Simulation summary

Task: estimate the PET-OMAD-S (machine-learned potential) result for Cd<sub>2</sub>Zn<sub>2</sub>SSe<sub>3</sub> in No. 156 (remark: without LO-TO splitting).
Answer: highest phonon wavenumber at q = 0 (without LO–TO splitting) 308 1/cm

Task: estimate the DFT-PBEsol result for Ag<sub>4</sub>IClBr<sub>2</sub> in No. 82.
Answer: C<sub>13</sub> 34.63 GPa, C<sub>33</sub> 38.24 GPa, C<sub>44</sub> 6.52 GPa, Poisson's ratio (Hill) 0.445, longitudinal sound velocity v<sub>l</sub> (polycrystalline) 2.786 km s⁻¹ and speed of sound (shear waves, polycrystal) 0.881 km s⁻¹

Q: What does DFT-HSE06 give for InGaAlP3 in Cc?
A: The theoretical energy band gap is 2.3 eV.

Task: estimate the DFT-PBEsol result for NbRuCu<sub>4</sub> in No. 216.
Answer: bulk elastic modulus 217 GPa

Q: What does PET-OMat-S (machine-learned potential) give for Al2PAs in Pmc21 (+1% uniaxial strain along [100])?
A: The cell volume per atom is 22 Å³/atom.

Task: estimate the r2SCAN+SOC result for Si<sub>5</sub>C<sub>2</sub>Ge<sub>3</sub> in No. 160 (external pressure of 4 GPa).
Answer: cell volume per atom 16 Å³/atom

Task: estimate the MACE-MPA-0 (machine-learned potential) result for LiAgB<sub>2</sub>S<sub>4</sub> in No. 82.
Answer: lowest zone-centre optic mode frequency (negative when imaginary) 83.07 1/cm

Task: estimate the DFT-r2SCAN result for Ta3N2S in P63/mmc.
Answer: density of states N(E) averaged over approximately E<sub>F</sub> ± 0.4 eV 0.499 states/eV per atom

Task: estimate the DFT-r2SCAN result for TaRu5Si4 in P4/mmm (-0.75% biaxial strain in the (110) plane).
Answer: density of states N(E) averaged over approximately E<sub>F</sub> ± 0.2 eV 0.339 states/eV per atom and average in-plane stress (σ<sub>xx</sub> + σ<sub>yy</sub>)/2 (tensile > 0) -3.066 GPa

Task: estimate the PET-OMAD-S (machine-learned potential) result for CoSn<sub>2</sub> in No. 225.
Answer: cell volume per atom 19 Å³/atom
Measurements on CoSn2 (I4/mcm) find a volume of 18.42 Å³/atom (diffraction).

Q: What does DFT-PBEsol give for Al<sub>2</sub>Cu in No. 141 (remark: without LO-TO splitting)?
A: The highest phonon wavenumber at q = 0 (without LO–TO splitting) is 324 1/cm.

Task: estimate the DFT-PBEsol result for Ba<sub>2</sub>Cu<sub>3</sub>AgO<sub>4</sub> in No. 12 (external pressure of 3 GPa).
Answer: lowest zone-centre optic mode frequency (negative when imaginary) 19.50 1/cm